With rVV10, we obtain for Sb3AsO4F4 (space group No. 1) (remark: doubtful) a hole mass (harmonic mean over directions) of 1.218 m_e. Calculations on C15 TiCo2 (space group No. 227) with EAM (force field) yield a volume of 13.1 Å³/atom. In the lab, it shows a volume of 12.55 Å³/atom (diffraction). Calculations on WRh3 (space group No. 194) with LAK yield a density of states within about 0.4 eV of the Fermi level of 0.673 states/eV per atom. Calculations on TaV2N (space group No. 12) with DFT-r2SCAN yield a lattice constant a of 7.961 Å, a lattice constant b of 4.395 Å, a lattice constant c of 2.837 Å, a density of 9.994 g/cm³, a mean distance to the nearest neighbour of 2.012 Å and a β of the conventional cell of 96.33 °. With DFT-PBEsol, we obtain for Rb3AsO4 (space group No. 173) a bulk modulus of 10 GPa. With rev-vdW-DF2, we obtain for Sc4Nb3Se (space group No. 65) a density of states within about 0.2 eV of the Fermi level of 0.984 states/eV per atom. With DFT-r2SCAN, we obtain for CaSn2 (space group No. 164) (under uniaxial strain of +1.5% in the [11-20] direction) (remark: without LO-TO splitting) a highest zone-center phonon of 162 cm-1. With DFT-r2SCAN, we obtain for perovskite KZnF3 (space group No. 221) a volume of 13.3 Å³/atom. In the lab, it shows a volume of 13.29 Å³/atom (diffraction). Calculations on Na2MgSiTe4 (space group No. 121) with DFT-PBEsol (remark: without LO-TO splitting) yield a highest zone-center phonon of 342 cm-1. Calculations on MgO (space group Fm-3m) (+1.2% biaxial strain in the (110) plane) with DFT (LDA) yield a volume of 9.2 Å³/atom. As measured, unstrained MgO (Fm-3m) has a volume of 9.28 Å³/atom (77 K, diffraction). With DFT-r2SCAN, we obtain for Sr3LaFe4C4 (space group No. 107) (same cell size and shape as Ca3LaFe4C4) a lowest optical phonon at the zone centre (negative if imaginary) of 73.25 cm⁻¹. Calculations on InAl3N4 (space group No. 156) (at 16 GPa) with DFT-HSE06 yield a calculated band gap of 2.77 eV.